First-principles data

| crystal | space group | system | theory | remark | result | experimental value |
|---|---|---|---|---|---|---|
| Cu₃AsSe₄ | Pmn2₁, #31 | - | GGA-PBEsol | - | average volume per atom 21.0 Å^3/atom | - |
| TiWCSi | R3m, #160 | under biaxial strain of +2.4% in the (0001) plane | MGGAC | - | calculated Eg 0.00 eV | - |
| NbW₆Al | R3̄m, #166 | - | PBEsol+DMFT | - | long-time d-shell moment in the paramagnet (maximum over sites) 0.006 Bohr magnetons; maximum equal-time d-shell moment 1.686 Bohr magnetons; quasiparticle mass enhancement 1/Z 1.003 | - |
| BaP₂HfO₆ | R3̄, #148 | - | r²SCAN | - | theoretical density 5.268 g/cm3; average nearest-neighbour interatomic distance 1.767 Å; cell parameter a 5.046 Å; P-site bond length averaged over the 3 nearest neighbours 1.585 Å | - |
| C₁₀H₄F₂O₂S | Pnma, #62 | pressure: 1.5 GPa | HSE06+D3 | - | longest F bond length in the first coordination shell 1.348 Å; volume change -9.195 % | - |
| CaTaN₂ | I4₁/amd, #141 | - | r²SCAN | - | heat of formation -1.23 eV atom⁻¹ | CaTaN2 (R-3m): formation enthalpy -643.7 kJ/mol (powder, high-temperature oxide melt drop solution calorimetry) |
| zinc-blende ZnSe | F4̄3m, #216 | relaxed from R3m | GGA-PBEsol | - | ΔE relative to the B1 phase -258.3 meV atom⁻¹ | - |
| C2H12Tl2N2 | P21/c | - | r2SCAN+D4+SOC | doubtful | conduction-band effective mass 1.03 mₑ | - |
| MgTiNi₄ | F4̄3m, #216 | - | GGA-PBEsol | - | average volume per atom 12.3 Å^3/atom | - |
| Na₅AuCl₄ | C2/m, #12 | - | PET-OMAD-S+D3(BJ) (machine-learned potential) | - | frequency of the lowest Γ-point optical mode (negative values denote imaginary frequencies) 48.28 cm⁻¹ | - |
| MgGdPd₄In₂ | R3̄m, #166 | - | PBEsol+SOC | - | net spin moment 0.88 Bohr magnetons per atom | - |
| NbCrPt₆ | P6̄m2, #187 | - | DFT-LDA | - | net spin moment 0.37 Bohr magnetons per atom | - |
| CaCdO2 | P4/mmm | - | r²SCAN | - | heat of formation -2.27 eV atom⁻¹ | - |
| IrAgCu₂Al₄ | P3m1, #156 | uniaxially strained by +1.6% along [0001] | HSE | - | DOS near EF (about ±0.2 eV) 0.186 states/eV per atom | - |
| Y₃Au₂Al₇ | R3̄m, #166 | - | r²SCAN | - | calculated Eg 0.00 eV | - |
| Sc2CrPd9 | P4/mmm | - | mBEEF | - | net spin moment 0.23 Bohr magnetons per atom | - |
| RbLiHgTe₂ | I4̄m2, #119 | - | r²SCAN | - | second-order elastic constant C13 11.35 GPa; second-order elastic constant C33 32.61 GPa; second-order elastic constant C44 6.84 GPa; Poisson's ratio (Hill) 0.290; aggregate compressional wave velocity VP 2.446 km s⁻¹; aggregate shear-wave velocity VS 1.330 km s⁻¹ | - |
| InAlP₂ | P4̄m2, #115 | uniaxially strained by +2% along [001] | r²SCAN | - | calculated Eg 1.84 eV | Al0.5In0.5P (alloy, F-43m): smallest direct gap 2.69 eV (film, 5 K) |
| Ti₂Ta₅ | R3̄m, #166 | uniaxially strained by +1% along [112̄0] | PET-MAD-S 1.6 (machine-learned potential) | - | elastic strain energy 0.385 meV atom⁻¹; σ (uniaxial, tension positive) 0.655 GPa | - |
| Pb₂ZnO₂Cl₂ | C2/m, #12 | - | rev-vdW-DF2 | - | directional harmonic mean hole mass ⟨1/mh*⟩⁻¹ 1.042 mₑ | - |
| C18H14N2O2Se2 | P21/c | - | HSE06+D3(BJ) | - | calculated Eg 2.52 eV | - |
| V₆CrRu | Cmmm, #65 | pressure: 5 GPa | SevenNet-l3i5 (machine-learned potential) | - | average volume per atom 12.9 Å^3/atom | - |
| Ni₅GaAs | P4/mmm, #123 | - | optB88-vdW | - | DOS near EF (about ±0.2 eV) 0.219 states/eV per atom | - |
| MgCdTe2 | Amm2 | +1% uniaxial strain along [010] | r²SCAN | - | median optical transition energy 5.069 eV; elastic strain energy 0.206 meV atom⁻¹; σ (uniaxial, tension positive) 0.234 GPa | - |
| LiFeSe2 | I-42d | - | MACE-MPA-0 (machine-learned potential) | not the ground state | heat of formation -0.49 eV atom⁻¹ | - |
| high-temperature tetragonal La₂NiO₄ | - | uniaxially strained by +1.5% along [001] | HSE | not the ground state; doubtful | calculated Eg 0.95 eV | unstrained La2NiO4 (K2NiF4 type, I4/mmm): band gap 4.0 eV |
| LiSn2Cl5 | P1 | - | HSE | doubtful: it includes the strain energy of another functional's geometry | heat of formation -1.19 eV atom⁻¹ | - |
| TaMoCN | P3m1, #156 | P3m1 chemical order, 6% hetero-pairs | GGA-PBEsol | - | DOS near EF (about ±0.4 eV) 0.374 states/eV per atom; energy per atom referenced to the P3m1-ordered phase with 12% unlike pairs 13.60 meV atom⁻¹ | - |
| Sr2Te3 | P-1 | - | GGA-PBEsol | - | heat of formation -1.30 eV atom⁻¹ | - |
| In₄N₂AsSb | P4̄m2, #115 | uniaxially strained by +0.5% along [100] | GGA-PBEsol | - | DOS near EF (about ±0.2 eV) 0.260 states/eV per atom; elastic strain energy 0.091 meV atom⁻¹; σ (uniaxial, tension positive) 0.363 GPa | - |
| Au5Mn2Sb | I4/mmm | - | vdW-DF-cx | - | net spin moment 0.00 Bohr magnetons per atom | - |
| MnNiP | P4/nmm, #129 | - | r2SCAN+rVV10 | - | DOS near EF (about ±0.2 eV) 0.707 states/eV per atom; spin polarisation in the vicinity of the Fermi level 5.13 %; largest atomic spin magnetic moment 3.421 Bohr magnetons | - |